Within HSE06+D3(BJ), Sb substituting for Se (site 6 of 7) in Sn3GeSSe7 [Cm] (1 in 21) is found to have a theoretical maximum gap around the Fermi energy of 0.314 eV and a theoretical energy gap between occupied and unoccupied states of 0.000 eV.

Neutral interstitial Cu in CrF5 [C2/c] (36-atom supercell) was studied in r2SCAN+rVV10 (remark: doubtful: the moment doesn't fit the electron count, so bands are partly filled on this k-mesh), where its theoretical maximum gap around the Fermi energy equals 0.361 eV and its theoretical energy gap between occupied and unoccupied states equals 0.000 eV.

Within HISS, a two-dimensional structure of Hf2PtSe4Te2 is found to have a theoretical maximum gap around the Fermi energy of 1.129 eV and a theoretical energy gap between occupied and unoccupied states of 1.129 eV.

Within DFT-HSE06, Sb substituting for Si in Ag2CdSiS4 [Pmn21] (on 1 of 4 sublattice sites) (remark: doubtful) is found to have a theoretical maximum gap around the Fermi energy of 0.702 eV. In experiments on undoped Ag2CdSiS4 (Pmn21), the band gap is 2.56 eV (powder, diffuse reflectance).

Y substituting for Ba in NaBaCoH6 [F-43m] (on 1 of 4 sublattice sites) was studied in r2SCAN+rVV10 (remark: doubtful: the moment doesn't fit the electron count, so bands are partly filled on this k-mesh), where its theoretical maximum gap around the Fermi energy equals 2.181 eV and its theoretical energy gap between occupied and unoccupied states equals 0.000 eV.

Within DFT-HSE06, Ga2Al3N5 [R3m] is found to have a theoretical maximum gap around the Fermi energy of 4.227 eV and a theoretical energy gap between occupied and unoccupied states of 4.227 eV. As measured, Al0.6Ga0.4N (alloy, wurtzite, P63mc) has a band gap of 4.72 eV (film, 295 K, optical transmission).

Within B3PW91, HfGe3O8 [P2/m] is found to have a theoretical maximum gap around the Fermi energy of 3.641 eV and a theoretical energy gap between occupied and unoccupied states of 3.641 eV.

Within DFT (LDA), a neutral vacant Rb site in Rb2PdI2Br4 [I4/mmm] (36-atom supercell) is found to have a theoretical maximum gap around the Fermi energy of 0.520 eV and a theoretical energy gap between occupied and unoccupied states of 0.000 eV.

Within DFT-HSE06, a neutral vacant Ga site in Nb2Co2GaBi [I-42d] (24-atom supercell) is found to have a theoretical maximum gap around the Fermi energy of 0.374 eV and a theoretical energy gap between occupied and unoccupied states of 0.000 eV.

Within DFT-HSE06, a neutral Se vacancy (site 2 of 2) in Cd2SSe [P-1] (36-atom cell) is found to have a theoretical maximum gap around the Fermi energy of 0.651 eV and a theoretical energy gap between occupied and unoccupied states of 0.000 eV.

Within DFT-r2SCAN, Ga substituting for Cd in KCdCl3 [Imma] (1 in 6) is found to have a theoretical maximum gap around the Fermi energy of 2.305 eV and a theoretical energy gap between occupied and unoccupied states of 0.000 eV.

Within DFT-HSE06, a neutral F interstitial in FrTl2F7 [Cmmm] (30-atom supercell) (remark: doubtful) is found to have a theoretical maximum gap around the Fermi energy of 2.271 eV.